Computed values

In the lab, AgAlSe2 (I-42d) shows a band gap of 2.7 eV (powder, diffuse reflectance). With HSE06, we obtain for AgAlSe2 (silver aluminium diselenide) (P3m1, #156) a computed bandgap energy of 1.87 eV. When unstrained CdS (cubic, F-43m) is measured, the density is 4.82 g/cm³. With r2SCAN, we obtain for zinc blende cadmium monosulfide (F-43m, #216) (+1% biaxial strain parallel to (110)) a crystallographic density Dx of 4.667 g/cm3, an average nearest-neighbor distance of 2.554 angstrom, a shortest bond length from Cd to its first coordination sphere of 2.554 angstrom, a d_max from Cd to its first coordination shell of 2.558 angstrom and a relative change in the (110) interplanar spacing of -1.019 %.